Simulation summary

compound  space group  system  theory  remark  result  observed
Bi$_2$GeSe$_4$  R3m, No. 160  (0001) surface  r2SCAN+D4  -  surface energy per unit area 0.15 J/m2  -
half-Heusler MgCuSb  F-43m  -  r2SCAN meta-GGA  -  formation energy E$_f$ of the most favorable swap defect between two different elements 2.29 eV  -
Hf$_7$Ca$_2$O$_{16}$  R$\bar{3}$, No. 148  -  r2SCAN+rVV10  -  volume per atom 12.1 Å³/atom  volume 12.21 Å³/atom (diffraction)
Co$_3$Ca$_2$O$_8$  C2/m, No. 12  -  r2SCAN meta-GGA  -  E$_f$ -1.85 eV per atom  -
DySiO  R$\bar{3}$m, No. 166  -  r2SCAN meta-GGA  -  E$_f$ -2.40 eV per atom  -
VMn$_{31}$N$_{32}$  I4/mmm, No. 139  -  r2SCAN meta-GGA  -  magnetization M 0.03 μB/atom  -
SnSb$_2$Te$_4$  R$\bar{3}$m, No. 166  neutral Te vacancy  r2SCAN+rVV10  -  net moment change per monovacancy (ΔM$_{vac}$) 0.00 Bohr magnetons  -
PdMgCa  Pnma, No. 62  (100) surface  r2SCAN meta-GGA  -  workfunction 2.66 eV  -
CrYTeO$_6$  P$\bar{3}$1c, No. 163  (0001) surface  r2SCAN meta-GGA  -  adsorption energy of OH calculated with this run's functional -0.83 eV  -
YLu$_3$  P6$_3$/mmc, No. 194  -  r2SCAN meta-GGA  -  theoretical band gap 0.00 eV  -
InAg$_6$Sr$_2$  P$\bar{3}$m1, No. 164  -  DFT (PBEsol)  -  magnetization M 0.00 μB/atom  -
Lu2Be2SiO7  P-421m  -  DD-RSH-CAM  -  theoretical E$_g$ (DD-RSH-CAM) 8.53 eV  -
Ti2ZnN  P63/mmc  -  r2SCAN+rVV10  -  ρ 5.63 g cm⁻³; energy relative to competing phases 42 meV/atom; cohesion energy 5.25 eV per atom; total DOS at the Fermi energy 0.47 per eV per atom  -
AgCu$_4$Nd  F$\bar{4}$3m, No. 216  (311) surface  r2SCAN meta-GGA  -  surface energy per unit area 1.38 J/m2  -
ordered Sn$_{0.75}$Ge$_{0.25}$O$_2$  Immm, No. 71  Ag interstitial  a hydrogen-like model (on r2SCAN's band mass)  a hydrogen-like estimate  donor depth below E$_c$ 0.02 eV  -
Ni$_4$Mn  I4/m, No. 87  F interstitial  r2SCAN meta-GGA  -  binding energy (BE) of one additional F atom -0.38 eV; relaxation volume of one F interstitial 15.5 Å³; net spin moment change of the simulation cell after inserting one fluorine atom 1.07 Bohr magnetons  -